At the PET-OMat-S (machine-learned potential) level, Y<sub>3</sub>S<sub>2</sub> [No. 166] shows an elastic stiffness coefficient c<sub>44</sub> of 43.61 GPa, a VRH Poisson's ratio of 0.267, an aggregate compressional wave velocity V<sub>P</sub> of 5.173 km s⁻¹, a v<sub>t</sub> (polycrystal) of 2.917 km s⁻¹ and an elastic Debye temperature θ<sub>D</sub> of 334.6 K.

According to DFT (PBEsol), Au<sub>3</sub>Ta [No. 47] has an average volume per atom of 17 Å³ per atom.

According to PET-MAD-S 1.6 (machine-learned potential), wurtzite cadmium selenide (+3.38% shear strain between [1-100] and [0001]) has an average lattice thermal conductivity at room temperature of 6.632 W/(m K), a phonon thermal conductivity perpendicular to the c-axis at room temperature of 6.570 W/(m K), a lattice thermal conductivity in the c direction at room temperature of 6.756 W/(m K) and a lattice thermal conductivity (κ<sub>xx</sub> + κ<sub>yy</sub> + κ<sub>zz</sub>)/3 at room temperature with one isotope per element of 6.781 W/(m K). As measured, CdSe (hexagonal, P63mc) has a thermal conductivity of 6.9 W/(m K) (single crystal, along c, undoped). As measured, unstrained CdSe (hexagonal, point group 6mm, P63mc) has a thermal conductivity of 6.2 W/(m K) (single crystal, in the basal plane, 293 K). As measured, unstrained CdSe (wurtzite, P63mc) has a thermal conductivity of 6.2 W/(m K) (single crystal).

At the TASK level, gadolinium tantalate [No. 13] shows a maximum local spin moment of 6.749 Bohr magnetons.

According to HSE06 hybrid DFT, Ga4P3Sb [R3m] has a computed lowest direct bandgap of 0.528 eV.

At the SOGGA11 level, LiNi<sub>4</sub>Sb [No. 12] shows an average volume per atom of 13 Å³ per atom.

At the r2SCAN meta-GGA level, Mg2STe [P3m1] (+0.75% biaxial strain in the (0001) plane) (remark: without LO-TO splitting) shows a highest optical phonon frequency at Γ of 347 cm^-1.

At the DFT (PBEsol) level, ZnPt<sub>3</sub>V<sub>2</sub> [No. 123] (+1.5% uniaxial strain along [001]) shows an average volume per atom of 14 Å³ per atom.

At the HSE06 hybrid DFT level, Sn<sub>3</sub>Pb<sub>3</sub>SeS<sub>5</sub> [No. 8] shows a lattice parameter a of 7.062 Å, a b of 12.23 Å, a length of lattice vector c of 7.982 Å, a density of 6.133 g/cc, a nearest-neighbor distance averaged over all atoms of 2.762 Å and an angle between the a and c axes of the conventional cell of 107.1 degrees.

At the r2SCAN meta-GGA level, rock-salt MgSe [Fm-3m] (-1% biaxial strain in the (001) plane) shows an average volume per atom of 20 Å³ per atom.

According to r2SCAN+SOC, PdAg<sub>3</sub>Nb<sub>8</sub> [No. 12] has a DOS near E<sub>F</sub> (about ±0.4 eV) of 0.629 states/eV per atom and an alloy formation enthalpy from the Fmmm parent compounds Nb<sub>2</sub>Pd and Nb<sub>2</sub>Ag of -1.660 meV/atom.

At the DFT (PBEsol) level, Bi2S2Se [Immm] shows a harmonic mean of the directional hole effective masses of 0.222 m_e, a Voigt–Reuss–Hill shear modulus of 12.59 GPa, a Hill Young's modulus E<sub>H</sub> of 34.16 GPa, a VRH Poisson's ratio of 0.357 and an aggregate compressional wave velocity V<sub>P</sub> of 2.988 km s⁻¹.

According to MACE-MPA-0 (machine-learned potential), Cu<sub>2</sub>Y<sub>2</sub>Te [No. 187] has an elastic stiffness coefficient c<sub>44</sub> of 25.93 GPa, a VRH Poisson's ratio of 0.325, an aggregate compressional wave velocity V<sub>P</sub> of 3.963 km s⁻¹, a v<sub>t</sub> (polycrystal) of 2.017 km s⁻¹ and an elastic Debye temperature θ<sub>D</sub> of 234.7 K.

At the MACE-MPA-0 (machine-learned potential) level, La<sub>3</sub>Ag<sub>2</sub>LiO<sub>6</sub> [No. 12] shows an average volume per atom of 19 Å³ per atom.

At the r2SCAN meta-GGA level, RaSrSTe [R3m] shows a ΔH<sub>f</sub> of -2.1 eV atom⁻¹.

According to EAM (force field), β1-AlCu<sub>3</sub> [No. 225] (+2% biaxial strain in the (111) plane) (remark: without LO-TO splitting) has a highest optical phonon frequency at Γ of 272 cm^-1.

At the Hartree-Fock level, InMnAgS<sub>3</sub> [No. 1] (+1% biaxial strain in the (001) plane) shows a magnetic moment per atom of 0.0 μ_B/atom.

According to DFT-LDA, bixbyite In2O3 [Ia-3] (-1.2% biaxial strain in the (001) plane) has a computed lowest direct bandgap of 1.005 eV. Experiment gives In2O3 (Ia-3) an optical gap of 3.75 eV (undoped).

At the DFT (PBEsol) level, Cs2AlCl5 [P4/mmm] (remark: without LO-TO splitting) shows a highest optical phonon frequency at Γ of 381 cm^-1.

According to r2SCAN+SOC, SrAg5 [P6/mmm] has a ΔH<sub>f</sub> of -0.2 eV atom⁻¹.

At the HSE06 hybrid DFT level, MgZn2O3 [I4/mmm] (+1.5% biaxial strain in the (001) plane) shows a computed band gap E<sub>g</sub> of 3.3 eV. Experiment gives MgZn2O3 (alloy, P63mc) a band gap of 3.99 eV (film, optical transmission).

At the mTASK level, InAsO4 [C2221] shows an effective mass of electrons of 0.47 m_e.

At the SevenNet-l3i5 (machine-learned potential) level, Al5NAs2PSb [Cm] shows an average volume per atom of 21 Å³ per atom.

At the DFT (PBEsol) level, YIn<sub>2</sub>Sc<sub>2</sub>N<sub>5</sub> [No. 12] shows an incompressibility of 185 GPa.

At the HSE06 hybrid DFT level, GaHfSc<sub>2</sub> [No. 123] shows an elastic Debye temperature θ<sub>D</sub> of 338.3 K.

At the r2SCAN meta-GGA level, SrAgZn2In [Imm2] shows a lattice parameter a of 4.429 Å, a b of 4.441 Å, a length of lattice vector c of 11.53 Å, a density of 6.458 g/cc and a nearest-neighbor distance averaged over all atoms of 2.791 Å.

According to HSE06 hybrid DFT, AlGa<sub>2</sub>N<sub>2</sub>P [No. 156] has an average volume per atom of 14 Å³ per atom.

According to SG4, BaSb [P-6m2] has a lowest optical phonon frequency at Γ (imaginary shown as negative) of 79.66 cm^-1.

According to SOGGA, Nb<sub>2</sub>PbBaO<sub>6</sub> [No. 225] (at 7.5 GPa) has a DOS near E<sub>F</sub> (about ±0.2 eV) of 0.283 states/eV per atom.

At the HSE06 hybrid DFT level, AlB<sub>2</sub>P<sub>2</sub>Sb [No. 156] shows an elastic stiffness coefficient c<sub>13</sub> of 46.43 GPa, an elastic stiffness coefficient c<sub>33</sub> of 273.6 GPa, an elastic stiffness coefficient c<sub>44</sub> of 72.14 GPa, a VRH Poisson's ratio of 0.204, a Vickers hardness H<sub>V</sub> from an empirical formula of 12.43 GPa and an aggregate compressional wave velocity V<sub>P</sub> of 7.572 km s⁻¹.

According to SevenNet-0+D3(BJ) (machine-learned potential), GaBNAs [P-6m2] (remark: doubtful: it relaxed to a cell whose proportions differ from the given one's by over 8%) has a ΔH<sub>f</sub> of 0.2 eV atom⁻¹.

At the DSH level, behierite (BTaO<sub>4</sub>) shows a computed lowest direct bandgap of 6.018 eV.